DFT results

| Compound | Space group | Case | Theory | Theoretical lowest direct band-gap energy E_dir [eV] | measured |
|---|---|---|---|---|---|
| Al1 In1 P2 | P3m1, #156 | - | HSE06@PBE | 2.347 | In0.5Al0.5P (zincblende random alloy, F-43m): smallest direct gap = 2.6 eV (film, low-temperature optical absorption) |
| Br6 Sn1 Zn1 | - | isolated sheet, under an in-plane biaxial strain of +4% | PW91 | 2.010 | - |
| GeP | - | sheet, +0.5% biaxial strain in its plane | PBE0@PBE | 3.160 | - |
| InGaO3 | R32 | on the lattice of InAlO3 | HSEsol | 3.865 | unstrained InGaO3 (β-Ga2O3 type, C2/m): band gap = 3.3 eV (approximate) |